- thortveitite-type nickel diarsenate: DFT-r2SCAN ΔEf -1.28 eV per atom
- Cs12Pb11AlBr24Cl12 [Cm]: HSEsol ΔEf -1.46 eV per atom
- TaGa [P4/mmm, #123]: r2SCAN+rVV10 ΔEf -0.17 eV per atom
- CaThNb2O8 [C2, #5]: DFT-r2SCAN ΔEf -3.39 eV per atom
- double perovskite Ba2YMoO6: DFT-r2SCAN ΔEf -3.08 eV per atom
- CrZr27Te26 [Amm2]: DFT-r2SCAN ΔEf -0.95 eV per atom
- Zn3AlAsS3 [R3m, #160]: DFT-r2SCAN ΔEf -0.88 eV per atom
- Pd4AlSi [Pmc21]: DFT-r2SCAN ΔEf -0.76 eV per atom
- CdZn2Te3 [Cc, #9]: DFT-r2SCAN ΔEf -0.56 eV per atom
- ilmenite-type ZnSnO3 [R-3]: DFT-HSE06 ΔEf -1.57 eV per atom
- pyrochlore lanthanum dititanate: DFT-r2SCAN ΔEf -3.58 eV per atom
- BaW31 [Fm-3m, #225]: DFT-PBEsol ΔEf 0.20 eV per atom
- MgZn4Fe4Rh3O16 [C2/m]: DFT-HSE06 ΔEf -1.53 eV per atom
- Ac2HgZn [Fm-3m, #225]: DFT-r2SCAN ΔEf -0.40 eV per atom
- Si2(CN2)N2 [C2]: r2SCAN+rVV10 ΔEf -0.81 eV per atom
- SrCaSi [Pnma]: DFT-r2SCAN ΔEf -0.55 eV per atom
- PdAu2Te6 [P-31m, #162]: optB86b-vdW ΔEf -0.16 eV per atom
- La3Ag3Bi4 [I-43d]: DFT-r2SCAN ΔEf -0.75 eV per atom
- 1T-palladium disulfide: DFT-r2SCAN ΔEf -0.23 eV per atom; vs experiment: PdS2 (Pbca): formation enthalpy = -78 kJ/mol, or -0.27 eV per atom (give or take 0.044, at 298 K)
- RbTlHfSe3 [P21/m, #11]: r2SCAN+rVV10 ΔEf -1.30 eV per atom
- Hf5MnRu4 [P4/mmm, #123]: DFT-r2SCAN ΔEf -0.69 eV per atom
- Sc8Te [P-62m, #189]: r2SCAN+rVV10 ΔEf -0.31 eV per atom
- AgCuGa2Al8S16 [I-4m2, #119]: DFT-HSE06 ΔEf -1.04 eV per atom
- La2SiAs [Cmcm, #63]: r2SCAN+rVV10 ΔEf -1.29 eV per atom
- distrontium copper trioxide (Sr2CuO3) [Immm, #71]: r2SCAN+rVV10 ΔEf -2.38 eV per atom
- K2InBi [Pbcm, #57]: r2SCAN+rVV10 ΔEf -0.44 eV per atom
- double perovskite lanthanum magnesium titanate: DFT-r2SCAN ΔEf -3.58 eV per atom
- MgHfBr6 [P-31c]: r2SCAN+rVV10 ΔEf -1.64 eV per atom
- Mo2SeS3 [P3m1, #156]: r2SCAN+D4 ΔEf -0.93 eV per atom
- DyAgSb2 [P4/nmm, #129]: r2SCAN+rVV10 ΔEf -0.72 eV per atom
- HfSnS3 [Pnma]: HSE06+D3 ΔEf -1.29 eV per atom
- ZnSb2F8 [C2/m, #12]: r2SCAN+rVV10 ΔEf -2.52 eV per atom